First-principles data

1. Ba1 Mg1 Si1 (P4/nmm, tetragonal): AM05 volume 27.4 Å³/atom; vs lab value: volume 27.88 Å³/atom (diffraction)
2. B20 NiSi, +2.4% uniaxial strain along [001]: AM05 volume 11.1 Å³/atom; vs lab value: unstrained NiSi (Pnma): volume 12.15 Å³/atom (diffraction)
3. Se2 Si1 (P6_322, hexagonal): r2SCAN (remark: doubtful) mean electronic relative permittivity 6.585, long-wavelength refractive index (mean over directions) 2.566
4. ordered Sn0.5Ge0.5 (P6_3mc, hexagonal), +1% uniaxial strain along [0001]: GFN1-xTB (tight binding) energy relative to the unstrained cell 0.846 meV/atom, uniaxial stress, positive in tension 0.874 GPa
5. K2 S1 Sb1 Sc1 Te3 (Pm, monoclinic), +1.2% uniaxial strain along [001]: r2SCAN theoretical band gap 1.67 eV
6. SrZnAsF (P4/nmm): r2SCAN volume 19.2 Å³/atom
7. ScInN2 (I41/amd), at 5 GPa: BLYP theoretical smallest direct gap 1.800 eV
8. Ge2Si3C2 (R3m), at 2 GPa: MACE-MPA-0 (machine-learned potential) volume 14.8 Å³/atom